Simulation summary

tetragonal MoSn2 (space group No. 140), point defect Mo_Sn^×, periodic cell with 24 atoms | HSE12 | mean density of states in a window of roughly ±0.4 eV centred on EF: 0.317 states/eV per atom
orthorhombic Ag3Cu7 (space group No. 47), (110)-oriented surface, film 6.1 angstroms in thickness | DFT-PBEsol | calculated energy band gap: 0.00 eV
monoclinic Pd8BiP3 (space group No. 8) | DFT-r2SCAN | calculated energy band gap: 0.00 eV
orthorhombic Ge7C (space group No. 44), point defect C_Ge^× (site 2 of 7), periodic cell with 32 atoms | HSE03 | calculated energy separation between the highest filled and lowest empty states: 0.164 eV
monoclinic Pb3SeTe2 (space group No. 15), (010)-oriented surface, film 20.2 angstroms in thickness | DFT-r2SCAN | surface energy γ: 0.34 J/m^2
trigonal BeZn2Te3 (space group No. 156), (11-20)-oriented surface, film 8.4 angstroms in thickness | SCAN (remark: doubtful: it includes the strain energy of another functional's geometry) | surface energy γ: 0.33 J/m^2
orthorhombic Hf2ZrAlN (space group No. 36) | AM05 (remark: doubtful: it includes the strain energy of another functional's geometry) | formation enthalpy: -1.02 eV/atom
tetragonal Sc4RhPd3 (space group No. 123), (110)-oriented surface, film 11.3 angstroms in thickness | DFT (LDA) (remark: doubtful: it includes the strain energy of another functional's geometry) | surface energy γ: 1.63 J/m^2
cubic Ca2AgIn (space group No. 225), (110)-oriented surface, film 10.5 angstroms in thickness | MACE-MPA-0 (machine-learned potential) | surface energy γ: 0.53 J/m^2
orthorhombic Ag2CdSiS4 (space group No. 31), point defect Zn_Cd, 1/4 substitution | DFT-HSE06 | calculated largest energy gap near the Fermi level: 2.278 eV | calculated energy separation between the highest filled and lowest empty states: 2.278 eV; vs expt.: undoped Ag2CdSiS4 (Pmn21): band gap = 2.56 eV (powder, diffuse reflectance)
tetragonal MgAu5As (space group No. 123), point defect V_Mg^×, periodic cell with 28 atoms | DFT-r2SCAN | average outward relaxation of the first-neighbor shell around the defect: -0.035 Å | largest host-atom relaxation distance: 0.043 Å
Cu4ZnAl3 (space group Pmma), In substituting for Al (site 1 of 3), 1 in 12 | r²SCAN-L | mean density of states in a window of roughly ±0.4 eV centred on EF: 0.212 states/eV per atom